Calculations on tausonite (strontium titanate) (+4.5% biaxial strain in the (001) plane) with PBEsol yield a V/N of 12.6 Å3/atom. In experiments on unstrained SrTiO3 (Pm-3m), the volume is 11.91 Å³/atom (diffraction).